Li2AgP (P6_3/mmc) by LDA (VWN) -> D(E) averaged from about 0.2 eV below to about 0.2 eV above EF 0.072 states/eV per atom
Pt8Ge3Si5 (Pm), -1% strain applied along the [100] axis by PET-OMAD-S (machine-learned potential) -> atomic volume 15.3 Å3/atom
Sn3ReS4Se4 (P3m1), under an applied pressure of 4 GPa by PBE+D3(BJ) -> length of lattice vector a 3.518 Å, c-axis lattice parameter 22.80 Å, volumetric mass density 6.704 g/cm3, average distance from each atom to its closest neighbor 2.597 Å, average Sn-site bond length (6 nearest neighbors) 2.646 Å
AgCuNiAl (F-43m) by DFT-PBE -> lowest zone-center optical phonon frequency (negative if imaginary) 138.3 1/cm
Pd2GeSi (Pmn21), +1.5% uniaxial strain along [001] by DFT (LDA) -> D(E) averaged from about 0.2 eV below to about 0.2 eV above EF 0.267 states/eV per atom
MgZnO2 (P3m1), -1% biaxial strain in the (0001) plane by GW (G0W0@PBE) -> theoretical Eg (direct) 3.438 eV [experimental value: MgZnO2 (alloy, P63mc): band gap 4.5 eV (film)]
NiCo2Si6 (P-3m1) by DFT-r2SCAN -> D(E) averaged from about 0.2 eV below to about 0.2 eV above EF 0.215 states/eV per atom
TaNbC2 (Cm), +1% axial strain along [001] at fixed cross-section by DFT-r2SCAN -> D(E) averaged from about 0.4 eV below to about 0.4 eV above EF 0.323 states/eV per atom
In3AlN4 (C2/m) by GFN1-xTB (tight binding) -> atomic volume 13.3 Å3/atom
CdZnTe2 (P-4m2), -0.5% strain applied along the [100] axis by HSE06@PBE -> theoretical energy band gap 1.68 eV
CaAl2CGe (P3m1) by DFT-PBEsol (remark: doubtful: it includes the strain energy of another functional's geometry) -> E_form -0.11 eV atom⁻¹
Ta5W2C7 (R-3m), under an applied pressure of 2.5 GPa by DFT-r2SCAN -> D(E) averaged from about 0.4 eV below to about 0.4 eV above EF 0.342 states/eV per atom
Be3MnAu3Hg (R3), +1.5% isotropic strain within the (0001) plane by DFT-PBEsol -> D(E) averaged from about 0.4 eV below to about 0.4 eV above EF 0.349 states/eV per atom, largest local magnetic moment (spin contribution) 3.706 μ_B, elastic strain energy 3.532 meV atom⁻¹, average in-plane stress (tensile positive) 2.749 GPa
Ba3GeO5 (I4/mcm) by DFT-PBE -> length of lattice vector a 7.410 Å, c-axis lattice parameter 11.75 Å, volumetric mass density 5.813 g/cm3, average distance from each atom to its closest neighbor 2.209 Å, shortest bond length from Ba to its first coordination sphere 2.656 Å, longest Ba bond length in the first coordination shell 3.085 Å [experimental value: Ba3GeO5 (tetragonal): density 5.79 g/cm³]
HfZr2TiO8 (C222), -3% strain applied along the [100] axis by DFT-PBEsol -> atomic volume 13.3 Å3/atom
Mn2ZrTiO6 (R3) by DFT-PBEsol (remark: doubtful) -> hole effective mass mh* harmonically averaged over directions 3.484 m_e
CrB-type strontium monosilicide by DFT (LDA) -> D(E) averaged from about 0.2 eV below to about 0.2 eV above EF 0.394 states/eV per atom
Ti3MoS8 (P-6m2) by PBE+D3(BJ) -> atomic volume 18.0 Å3/atom
PtAl (R-3m) by revPBE (remark: doubtful: it includes the strain energy of another functional's geometry) -> relative total energy (P213 phase taken as zero) 252.7 meV atom⁻¹
PbZrN2 (P3m1) by r2SCAN+rVV10 -> theoretical energy band gap 1.23 eV
orthorhombic lanthanum chromite, collinear AFM, moments changing sign from one (010) plane to the next by PBEsol+U (remark: doubtful: it includes the strain energy of another functional's geometry) -> ΔE vs. ferromagnetic start -14.57 meV per Cr atom
LiH2OCl (Cmcm), on the lattice of LiH2OBr by PBEsol+D3 -> CBM effective mass 0.47 m_e
RuNiGe2 (P2_1), +1.5% isotropic strain within the (010) plane by DFT-r2SCAN -> DOS at the Fermi level 0.142 states/eV per atom
ZrSiO4 (zirconium silicate) (I4_1/amd), +1.5% isotropic strain within the (001) plane by HSE06@PBE -> theoretical Eg (direct) 7.007 eV